According to PBE+D3, Ba5Ta4O15 (P-3m1) has a calculated least direct gap of 3.17 eV. According to B3LYP, HT-CoLiO2 has a lattice constant a of 2.828 Å and a lattice constant c of 14.112 Å. Measurements on CoLiO2 (R-3m) find a = 2.817, c = 14.045 Å (layered rhombohedral). At the r2SCAN+rVV10 level, alpha-KHF2 shows a highest phonon at Γ with LO-TO splitting of 1714 cm⁻¹. At the revPBE level, Ba3V4O13 (C2/c) (remark: it relaxed far from the starting structure) shows a volume of 18.5 Å³ per atom. In experiments on it, the volume is 16.68 Å³/atom (diffraction). At the PBE+D3 level, rubidium-intercalated graphite (RbC8) shows a volume of 13.3 Å³ per atom. According to revPBE+D3, MoVO5 (P4/n) (remark: D3 may have made this false; in its own antiferromagnetic order) has a magnetic moment of 0.00 μB per atom. At the r2SCAN+D4 level, Pd3Gd (Pm-3m) shows a spin moment of Gd of 7.02 μB. At the rVV10 level, SbTeI (C2/m) shows a formation energy of -0.22 eV per atom. Experimentally, it has a formation enthalpy of -55.9 kJ/mol (at 298 K, by electromotive force measurements). According to PBE+U, pyrophanite (TiMnO3) (R-3) (remark: the highest of several in any direction) has a LO phonon at Γ of 718 cm⁻¹. At the r2SCAN0 level, TiBe12 (I4/mmm) shows an elastic constant C33 of 357 GPa, an elastic constant C44 of 150 GPa and an elastic constant C66 of 128 GPa. At the GGA-PBEsol level, rock-salt RbBr (Fm-3m) shows a longitudinal speed of sound of 2.60 km/s, a transverse speed of sound of 1.42 km/s and a Debye temperature of 132 K. In experiments on it, the longitudinal speed of sound is 2.587 km/s (NaCl structure, polycrystal, derived from elastic constants and density, VRH average), the transverse speed of sound is 1.403 km/s (isotropic speed) and the Debye temperature is 131 K. At the BLYP level, CaMgSi (Pnma) shows a formation energy of -0.48 eV per atom. At the OFR2 level, monoclinic Cu2GeS3 (Cc) shows a formation energy of -0.36 eV per atom. Experiment gives it a formation enthalpy of -213.7 kJ/mol, or -0.3691 eV/atom (298 K, EMF with Cu4RbCl3I2 solid electrolyte). According to r2SCAN+D4, Fe4CaSb12 skutterudite has a spin moment of Fe of 1.37 μB. At the BLYP level, ErBiW2O9 (Pnma) shows a formation energy of -2.46 eV per atom. According to HISS, gamma-CuBr (F-43m) (on the r2SCAN structure) has a calculated least direct gap of 2.82 eV. When it is measured, the band gap is 2.94 eV (cubic, 300 K, direct). At the BLYP level, Ge (remark: the same as without the splitting, since it has no polar mode) shows a highest phonon at Γ with LO-TO splitting of 248 cm⁻¹. In experiments on it, the zone-centre LO phonon is 37 meV, or 298 cm⁻¹ (300 K). According to AM05, inverse spinel TiFe2O4 (Imma) has a lattice constant a of 5.771 Å, a lattice constant b of 5.968 Å and a lattice constant c of 8.422 Å. According to PET-OMat, harmonic, on a structure that the potential relaxed and DFT didn't, vacancy-ordered double perovskite SnCs2I6 (remark: without LO-TO splitting) has a highest zone-center phonon of 147 cm⁻¹. According to B3LYP, Pb2VO8Se2Cl (P21) has a calculated least direct gap of 3.31 eV. At the r2SCANh level, InBr (Cmcm) shows a lattice constant a of 4.558 Å, a lattice constant b of 12.500 Å and a lattice constant c of 4.610 Å. In experiments on it, a = 4.46, b = 12.39, c = 4.73 Å (diffraction, on the paper's own axes). According to r2SCAN+D4, α-Na2B4O7 (P-1) has a volume of 11.1 Å³ per atom. In the lab, Na2B4O7 (P-1) shows a volume of 10.13 Å³/atom (diffraction). At the HSE06+D3 level, nichromite (Cr2NiO4) (remark: D3 may have made this false) shows a formation energy of -2.12 eV per atom. When it is measured, the formation enthalpy is -1375.7 kJ/mol (cubic, 298 K). At the GGA-PBE level, CdNa2Ge2S6 (Cc) shows a formation energy of -0.69 eV per atom.